With r2SCAN+D4, we obtain for Br2ClHRb4 (space group P2/m, no. 10) (uniaxial strain ε = -3% along [001]) a calculated bandgap energy of 4.1 eV.

Calculations on pyrochlore Ca2O7Ta2 with r2SCAN meta-GGA yield a min. optical phonon freq. at Γ (imag. as negative) of 52.94 cm⁻¹, an orientationally averaged electronic relative permittivity εr,∞ of 4.481, a mean long-wavelength refractive index of 2.117 and a linear birefringence (e-ray index minus o-ray index) of 0.000.

Calculations on MgAg2GeSe4 (space group I-4) with GGA-PBEsol yield a C13 of 48.31 GPa, a C33 of 65.15 GPa, a C44 of 19.23 GPa, a ν_VRH of 0.377, a polycrystalline longitudinal sound velocity of 3.775 km s⁻¹ and a shear sound speed (polycrystalline) of 1.675 km s⁻¹.

Calculations on NbO12Yb6 (space group R-3, no. 148) with GGA-PBEsol yield a min. optical phonon freq. at Γ (imag. as negative) of 93.07 cm⁻¹.

With PET-OMat-S (machine-learned potential), we obtain for Al4Cu2IrRu (space group P3m1, no. 156) a GH of 42.89 GPa, a modulus of elasticity (Hill average) of 117.0 GPa, a C11 of 215.1 GPa, a C12 of 116.0 GPa, a C13 of 99.54 GPa and a C33 of 229.7 GPa.

Calculations on Gd2ScInO (space group P4/mmm) with PBEsol+U (remark: not the ground state) yield a N(E) within ~0.2 eV of EF of 0.592 states/eV per atom, a spin polarisation of the electronic states near the Fermi level of 5.51 % and a highest spin magnetic moment among all atomic sites of 6.987 μB.

With DFT-LDA, we obtain for CuGeP2 (space group I-42d, no. 122) a N(E) within ~0.2 eV of EF of 0.476 states/eV per atom.

Calculations on Cd2CuInSe4 (space group Cm, no. 8) (biaxially strained by +1% in the (010) plane) with r2SCAN+rVV10 yield a cell volume per atom of 26 A^3/atom.

Calculations on MgPb2S2SnTe2 (space group P2/m, no. 10) with GGA-PBEsol yield a θD^el of 221.2 K.

With rVV10, we obtain for MnSiY (space group P4/nmm, no. 129) (remark: without LO-TO splitting) a maximum zone-center phonon frequency (no LO-TO splitting) of 349 cm⁻¹.

Calculations on Nb4Si4TaTi (space group P4/m, no. 83) with GGA-PBEsol yield a min. optical phonon freq. at Γ (imag. as negative) of 113.4 cm⁻¹.

Calculations on Nb5V2 (space group R-3m, no. 166) with r2SCAN meta-GGA yield a N(E) within ~0.2 eV of EF of 1.452 states/eV per atom.

With LDA+SOC, we obtain for GaS (space group R-3m) (-3% uniaxial strain along [11-20], other dimensions held) a calculated minimum direct band gap of 1.704 eV. When GaS (3-layer polytype, R-3m) is measured, the band gap is 2.55 eV (film, room-temperature photoluminescence).

Calculations on Al2InY6Zn3 (space group Immm, no. 71) with r2SCAN meta-GGA yield a mass density of 5.256 g/cm3, a ⟨dNN⟩ of 3.095 Å, a unit cell dimension a of 5.108 Å, a unit-cell edge length b of 7.246 Å, a c lattice constant of 15.34 Å and a mean Zn-site bond distance (CN = 8) of 3.132 Å.

Calculations on Ag2KRbSe2 (space group P4mm, no. 99) with HSE06 hybrid DFT yield a cell volume per atom of 28 A^3/atom.

Calculations on C2MoN2Nb3 (space group P3m1, no. 156) with GGA-PBEsol yield a resistivity ρ at 300 K of 26 μΩ-cm.

Calculations on arsenopyrite-type IrN2 (uniaxial strain ε = +2.4% along [010]) with HSE06 hybrid DFT yield a unit cell dimension a of 4.787 Å, a unit-cell edge length b of 4.988 Å, a c lattice constant of 4.827 Å, a mass density of 13.33 g/cm3, a ⟨dNN⟩ of 1.624 Å and a shortest Ir–neighbor distance in the first coordination shell of 2.030 Å.

Calculations on C38-type AlGeMn (ε_biax = +2% in the (110) plane, all other strains zero) with PBEsol+DMFT yield a maximum long-time d-shell magnetic moment in the paramagnetic phase of 2.298 μB and a maximum short-time (τ = 0) d-shell moment of 2.813 μB.

Calculations on CNNb2Ru2 (space group Pm, no. 6) with r2SCAN meta-GGA yield a N(E) within ~0.2 eV of EF of 0.544 states/eV per atom, an orientationally averaged unscreened plasma frequency of 2.966 eV and an orientation-averaged ρλ product of 16.60 10⁻¹⁶ Ω m².

With AM05, we obtain for AgCd (space group P4/mmm) a N(E) within ~0.2 eV of EF of 0.257 states/eV per atom, a mean Fermi speed of 15.05 10⁵ m/s, an orientationally averaged unscreened plasma frequency of 9.150 eV, a basal-plane Drude plasma energy ħω_p of 9.118 eV, a ħω_p,c of 9.214 eV and an orientation-averaged ρλ product of 8.806 10⁻¹⁶ Ω m².

Calculations on AlCo2Nb2Ni (space group P2/m, no. 10) with SevenNet-l3i5 (machine-learned potential) yield a highest zone-center phonon frequency of the computed cell of 382.8 cm⁻¹.

With N12, we obtain for NaSTl (space group P3m1, no. 156) a min. optical phonon freq. at Γ (imag. as negative) of 93.56 cm⁻¹, an orientationally averaged electronic relative permittivity εr,∞ of 6.071, a mean long-wavelength refractive index of 2.464 and a linear birefringence (e-ray index minus o-ray index) of -0.159.

With r2SCAN meta-GGA, we obtain for AsGaIn2PSb (space group Cm, no. 8) a shortest As–neighbor distance in the first coordination shell of 2.521 Å and a longest As bond length in the first coordination shell of 2.651 Å.

Calculations on AgAl2CuS2Se2 (space group P1, no. 1) with HSE06 hybrid DFT yield a calculated minimum direct band gap of 2.604 eV.